Calculated properties

Calculations on beta-ThAs₂ with GGA-PBE yield a formation energy of -1.0 eV/atom. With r2SCAN+rVV10, we obtain for the (10-1) facet of triclinic Ce(NH₂)N (P-1) a surface energy of 0.7 J/m2. Calculations on 4H-SiC, doped with 10^17.75 cm⁻³ Al, grown at 1550 °C with anion share 1 with HSE06 defect energies in mass action (remark: an upper limit) yield a log10 of the compensating charge per cm³ of 12. With r²SCAN, we obtain for orthorhombic SrLaNi₂N₂ (Pmn2₁) a density of 6.03 g/cm³, an energy above competing phases of 38 meV/atom, a cohesive energy of 4.89 eV/atom and a states at Fermi level of 0.33 per eV per atom. Calculations on orthorhombic Cs₂Pt₃S₄ (Fmmm) with r2SCAN+rVV10 yield a density of 6.89 g/cm³, an energy above competing phases of -18 meV/atom and a cohesive energy of 4.46 eV/atom. Calculations on orthorhombic YSnF₇ (Imm2) with r²SCAN yield a magnetic moment of 0.0 μB/atom. With r²SCAN, we obtain for orthorhombic InAlSiS₄ (I222) a magnetic moment of 0.0 μB/atom. Calculations on cubic SnWO₄ (P2₁3) with r²SCAN yield a volume of 17 Å³/atom. Experiment gives SnWO4 (Pnna) a volume of 13.65 Å³/atom (diffraction).